Simulation summary

When the Ta₄BS₅ (100) surface in C2/m is calculated with r2SCAN, the surface energy is 0.31 J/m².

When a neutral Ga vacancy defect in AgMgGaSe₃ in I-42d is calculated with r2SCAN+rVV10, the change of the net moment by a vacancy is 1 μB.

When a Fe-for-Si substitution in δ′-SrSiO₃ is calculated with the study of a defect (r2SCAN, against HSE06's band edges), the defect's formation energy in mid-gap, under the growth that favours it is 0.35 eV.

We ran r2SCAN on the Y₂Ir₃Ge₅ (101) surface in Ibam (remark: on (101), next to Ir) and found that its energy of H2's fragments side by side in r2SCAN is -0.59 eV.

When a dilute Cl solute in TiV2C in Cmcm is calculated with r2SCAN, the heat of solution of Cl on C's site is -0.65 eV, the heat of solution of Cl on C's site at saturation is 2.13 eV and the change of volume by one atom of Cl on C's site is 7.2 Å³.

We ran the study of a defect (r2SCAN, along one configuration coordinate) on a N-for-Ge substitution in In₄GeS₄ in Pa-3 and found that its width of the defect's emission band at half its height, at 300 K is 0.25 eV and its defect's Huang-Rhys factor is 5.7.

We ran r2SCAN+rVV10 on Sr₅Au₂Bi₅ in C2/m and found that its bulk modulus is 40 GPa.

When Fe₄Co₃Si₃ in R3m is calculated with r2SCAN, the net moment is 1.10 μB per atom.

We ran r2SCAN on Sr₃(BO₃)P in P6₃/mmc and found that its density is 3.83 g/cm³, its energy above competing phases is -44 meV/atom and its cohesive energy is 5.51 eV/atom.

We ran r2SCAN on CePdSn in P-62m and found that its energy of formation is -0.93 eV per atom.

When FeWO4 in P-1 is calculated with r2SCAN+U, the bulk modulus is 149 GPa. Experiment gives FeWO4 (P2/c) a bulk modulus of 136 GPa (powder, high-pressure XRD to 20 GPa).

We ran the study of a defect (r2SCAN+rVV10, against HSE06's band edges) on a F interstitial in ordered InSb₀.₂₅As₀.₇₅ in P-43m and found that its defect's formation energy in mid-gap, under the growth that favours it is 0.72 eV and its interstitial's formation energy in mid-gap, from its element is -2.92 eV.